Computed values

Crystal; Symmetry; Case; Method; Remark; Result; experimental value
Sc2GaAlN4; C2/m, #12; -; DD-r²SCANH; -; "calculated largest gap near EF 2.480 eV; calculated ε(lowest unoccupied) − ε(highest occupied) 2.480 eV"; -
Ba2ZrGeO6; Fm-3m, #225; substitutional Ti on the Ge site, site fraction 1/4; TM; -; "calculated largest gap near EF 2.996 eV; calculated ε(lowest unoccupied) − ε(highest occupied) 2.996 eV"; -
Ba3ZrFe2O9; P-3m1, #164; substitutional K on the Ba site (site 2 of 2), site fraction 1/9; HSE06; doubtful: the cell isn't fully relaxed; "calculated largest gap near EF 1.634 eV; calculated ε(lowest unoccupied) − ε(highest occupied) 1.634 eV; total magnetic moment per cell 23 μB; highest spin moment of any atom 3.998 μB"; -
Cs2RbOCl; Cmcm, #63; -; r2SCAN; -; "calculated largest gap near EF 1.575 eV; calculated ε(lowest unoccupied) − ε(highest occupied) 1.575 eV"; -
magnesium monosulfide; Pmmn, #59; substitutional Au on the Mg site (site 2 of 2), site fraction 1/24; HSE06; -; "calculated largest gap near EF 2.476 eV; calculated ε(lowest unoccupied) − ε(highest occupied) 1.213 eV; total magnetic moment per cell 1 μB; highest spin moment of any atom 0.309 μB"; -
InGa5Al2As8; R3m; Pb substituting for Al (site 1 of 2), 1 in 6; mBEEF; doubtful; calculated largest gap near EF 0.376 eV; -
HfSnPtS6; P3m1; neutral Hf-on-Sn antisite, 36-atom cell; N12-SX; -; "calculated largest gap near EF 1.090 eV; calculated ε(lowest unoccupied) − ε(highest occupied) 1.090 eV"; -
Sr2MnGe2O7 melilite; -; substitutional S on the O site (site 2 of 3), site fraction 1/28; r2SCAN; -; "calculated largest gap near EF 1.739 eV; calculated ε(lowest unoccupied) − ε(highest occupied) 1.739 eV"; undoped Sr2MnGe2O7 (P-421m): band gap = 3.5 eV (powder, diffuse reflectance)
BaTiV2O8; C2/m; -; BEEF-vdW; -; "calculated largest gap near EF 2.416 eV; calculated ε(lowest unoccupied) − ε(highest occupied) 2.416 eV"; -
MgCd2S2Se; Imm2, #44; substitutional Sb on the Se site, site fraction 1/5; HSE06; -; "calculated largest gap near EF 0.991 eV; calculated ε(lowest unoccupied) − ε(highest occupied) 0.991 eV; total magnetic moment per cell 1 μB; highest spin moment of any atom 0.319 μB"; -
Ga7P4AsSb2; Cm; neutral As-on-Sb antisite (site 2 of 2), 28-atom cell; MS0; -; "calculated largest gap near EF 0.731 eV; calculated ε(lowest unoccupied) − ε(highest occupied) 0.731 eV"; -
CuSO3; C2/m; -; r²SCAN+D3(BJ); -; "calculated largest gap near EF 2.562 eV; calculated ε(lowest unoccupied) − ε(highest occupied) 0.815 eV"; -
MgTl2MnF6; Fm-3m; S substituting for F, 1 in 18; DD-RSH-CAM; doubtful; "calculated largest gap near EF 1.216 eV; total magnetic moment per cell 16 μB"; -
YAlCO; P6_3mc, #186; substitutional Si on the C site, site fraction 1/8; B1WC; -; "calculated largest gap near EF 1.501 eV; calculated ε(lowest unoccupied) − ε(highest occupied) 1.501 eV"; -
chalcopyrite zinc silicon nitride; -; -; HSE06; -; "calculated largest gap near EF 4.590 eV; calculated ε(lowest unoccupied) − ε(highest occupied) 4.590 eV"; -
Sc3In3Ga2N8; Cm, #8; neutral In monovacancy (site 2 of 3), 48-atom host supercell; LDA; doubtful: the moment doesn't fit the electron count, so bands are partly filled on this k-mesh; "calculated largest gap near EF 1.110 eV; calculated ε(lowest unoccupied) − ε(highest occupied) 0.000 eV"; -
Ba4NiO6; R-3c, #167; neutral Ni self-interstitial, 44-atom host supercell; HSE06; -; "calculated largest gap near EF 2.471 eV; calculated ε(lowest unoccupied) − ε(highest occupied) 2.471 eV; total magnetic moment per cell 4 μB; highest spin moment of any atom 1.557 μB"; -
K2TeI4; I4/mmm, #139; neutral I monovacancy, 28-atom host supercell; r2SCAN; -; "calculated largest gap near EF 0.958 eV; calculated ε(lowest unoccupied) − ε(highest occupied) 0.958 eV"; -
Lu4Zr3O12; P-1; neutral Zr-on-Lu antisite (site 1 of 2), 38-atom cell; PBE0; -; "calculated largest gap near EF 4.544 eV; calculated ε(lowest unoccupied) − ε(highest occupied) 2.000 eV; total magnetic moment per cell 1 μB; highest spin moment of any atom 0.284 μB"; -
ordered HfS1.6Se0.4; P3m1, #156; substitutional Te on the Se site (site 1 of 2), site fraction 1/6; MS-B86bl; -; "calculated largest gap near EF 0.284 eV; calculated ε(lowest unoccupied) − ε(highest occupied) 0.284 eV"; undoped HfS1.6Se0.4 (alloy, P-3m1): band gap = 1.73 eV (300 K, optical absorption edge)
MnSb4Se7; C2/m, #12; neutral Sb monovacancy (7-fold site), 36-atom host supercell; r2SCAN; not the ground state; "calculated largest gap near EF 0.400 eV; calculated ε(lowest unoccupied) − ε(highest occupied) 0.000 eV"; -
ringwoodite (dimagnesium silicate); -; substitutional Ge on the Mg site, site fraction 1/8; HSE06; -; "calculated largest gap near EF 3.045 eV; calculated ε(lowest unoccupied) − ε(highest occupied) 3.045 eV"; undoped Mg2SiO4 (forsterite, Pnma): band gap = 7.8 eV
RbHg2InTe4; I222; neutral Hg-on-In antisite, 32-atom cell; r2SCAN; -; "calculated largest gap near EF 1.367 eV; calculated ε(lowest unoccupied) − ε(highest occupied) 0.000 eV"; -
Cs2PoI6; Fm-3m; -; HSE06; -; "calculated largest gap near EF 2.385 eV; calculated ε(lowest unoccupied) − ε(highest occupied) 2.385 eV"; -